Simulation summary

Formula & Space group & System & Method & Remark & Computed band gap [eV] & expt. \\
\hline
Na4Sn3S8 & C2/c & - & HSE & - & 2.69 & - \\
TiTaSbO6 & P-1 & - & r2SCAN+U & - & 2.90 & - \\
La4Bi2O9 & P1 & - & HSE & - & 3.65 & - \\
ordered Ga1.75Al0.25O3 & P-1 & - & r2SCANh & - & 4.24 & - \\
triclinic bismuth orthotantalate & - & - & HSE & - & 4.15 & band gap 3.06 eV (powder, UV-vis diffuse reflectance) \\
Aurivillius-phase strontium bismuth tantalum oxide & Cmc21 & - & HSE & - & 3.78 & band gap 3.94 eV (photoconductivity) \\
cubic spinel zinc indate & - & - & G0W0 with spin-orbit coupling & - & 3.25 & - \\
ordered Cd0.125Zn0.875Se & F-43m & - & HSE & - & 2.15 & - \\
YZrCo6 & R3m & - & r²SCAN & - & 0.00 & - \\
KErTe2 & R-3m & start: r²SCAN & GW (G0W0@r2SCAN) & 4f levels left out & 2.67 & - \\
Na6MnTe4 & P63mc & - & HSE & - & 2.60 & - \\
TlPO3 & P-421c & - & HSE & - & 4.52 & - \\